Calculated properties

1. AgNi2Au2Sn (space group Imm2): r2SCAN+rVV10 atomic volume 16.2 Å3/atom
2. rhombohedral ordered Cs₀.₈K₀.₂H (space group R3̄m, rhombohedral): PET-OMAD-S (machine-learned potential) atomic volume 28.6 Å3/atom
3. 3R-NbSe₂ (space group R3m, rhombohedral): rVV10 atomic volume 22.8 Å3/atom; vs experimental value: volume = 21.62 Å³/atom (diffraction)
4. rhombohedral Ga (space group R3̄m, rhombohedral): HSE06 atomic volume 22.2 Å3/atom; vs experimental value: Ga (Cmcm): volume = 18.68 Å³/atom (257 K, diffraction)
5. trigonal GaAgSe₂ (space group P3m1, trigonal): PET-OMat-S (machine-learned potential) atomic volume 22.7 Å3/atom; vs experimental value: GaAgSe2 (I-42d): volume = 24.26 Å³/atom (diffraction)
6. hcp Pd (space group P63/mmc): vdW-DF-cx atomic volume 14.8 Å3/atom; vs experimental value: Pd (Fm-3m): volume = 14.71 Å³/atom (diffraction)
7. monoclinic ordered CdS₀.₇₅Te₀.₂₅ (space group Cm, monoclinic), uniaxial [100] strain of -0.5%: Stillinger-Weber (force field) atomic volume 26.9 Å3/atom
8. monoclinic AlPS₃ (space group C2/m, monoclinic): rVV10 atomic volume 22.5 Å3/atom
9. tetragonal IrZr₂ (space group I4/mcm, tetragonal): rev-vdW-DF2 atomic volume 20.0 Å3/atom
10. monoclinic Ga₅InTe₃Se₃ (space group Cm, monoclinic), uniaxial [010] strain of -2%: PET-OMAD-S+D3(BJ) (machine-learned potential) atomic volume 25.6 Å3/atom
11. rhombohedral Sb (space group R-3m), -3% biaxial strain in the (10-10) plane: HSE06 atomic volume 30.0 Å3/atom; vs experimental value: unstrained Sb (R-3m): volume = 30.20 Å³/atom (diffraction)
12. Cu (space group Fm-3m): MEAM (force field) atomic volume 11.8 Å3/atom; vs experimental value: volume = 11.81 Å³/atom (diffraction)